Calculations on monoclinic Ba3LaO4 in No. 12 with r²SCAN+rVV10 yield a B0 of 88 GPa.
With r²SCAN+rVV10, we obtain for monoclinic PtTh3Te2 in No. 12 a net magnetic moment μ of 0.00 μ_B/atom.
With DFT (r2SCAN), we obtain for wolframite InTaO4 an E_f of -2.63 eV atom⁻¹.
With Kwant, on bands from HSE06 with spin-orbit coupling, we obtain for orthorhombic Sr2Sn in No. 62 (plane: (1 0 0), donors: 5, acceptors: 5, bias: 0.3, permittivity: 101.0) (remark: with a chosen permittivity of 101) a J_tunnel at 0.3 V reverse bias of 2.18 log₁₀ of A/cm², a zero-bias tunneling resistance of -1.1 log₁₀ of Ω cm² and a peak forward tunneling current density of -0.8 log₁₀ of A/cm².
With DFT (r2SCAN), we obtain for the (211) surface of MnFe3 in Pm-3n a vacuum work function of 4.13 eV.
With r²SCAN+rVV10, we obtain for the (0001) surface of KYTe2 in R-3m a surface formation energy of 0.52 J/m^2.
Calculations on tetragonal Er2TeO6 in No. 136 with hybrid DFT (HSE06) yield a calculated density of 7.78 g cm⁻³ and an energy above the convex hull of competing phases of 59 meV per atom.
Calculations on orthorhombic Sr3Au4Sn4 in No. 71 with Meep, on r²SCAN yield a polarization extinction ratio (PER) of the wire grid at 365 nm of 21.1 dB and a transmission of the wire grid at 365 nm of 64 %.
Calculations on monoclinic Sr2Cu(OH)6 in No. 14 with r²SCAN+U yield a mean atomic volume of 9.5 Å³ per atom. Experiment gives it a volume of 9.61 Å³/atom (296 K, diffraction).
With DFT (r2SCAN), we obtain for cubic Ba3BiO in No. 221 a phonon-limited resistivity at 300 K along the most conductive direction (r2SCAN) of 42.30 micro-ohm cm, a r2SCAN electrical resistivity anisotropy ratio (max/min) of 1.00, an electrical resistivity due to phonon scattering at 77 K, calculated with Ziman's formula and the r2SCAN functional of 8.83 micro-ohm cm, a temperature coefficient of the phonon-limited resistivity at 300 K in r2SCAN of 0.346 % per K, an electron transport lifetime τtr at 300 K (Drude model, r2SCAN) of 10.0 fs and a r2SCAN plasma frequency of 3.41 eV.
Calculations on hexagonal LaNiSb in No. 194 with DFT (r2SCAN) yield a net magnetic moment μ of 0.00 μ_B/atom.
Calculations on MnP-type RhSb with the bands' velocities (r²SCAN, with PBEsol's spin-orbit correction) yield a Drude plasma frequency from r2SCAN, SOC-corrected where applicable of 3.44 eV.
With GLLB-SC, we obtain for schiavinatoite (NbBO4) a computed Eg,dir − Eg (GLLB-SC) of 0.02 eV.
Calculations on tetragonal LaMg12 in No. 139 with DFT (r2SCAN) yield a modulus of rigidity (G) of 32 GPa and a tensile modulus of 75 GPa.
Calculations on a (401)-oriented surface of cubic IrSi in No. 198 with DFT (r2SCAN) yield a vacuum work function of 4.91 eV. In experiments on IrSi (Pnma), the work function is 5.08 eV (photoemission in UHV).
With DFT (r2SCAN), we obtain for a (041)-oriented surface of orthorhombic ScTe5 in No. 63 a vacuum work function of 4.98 eV.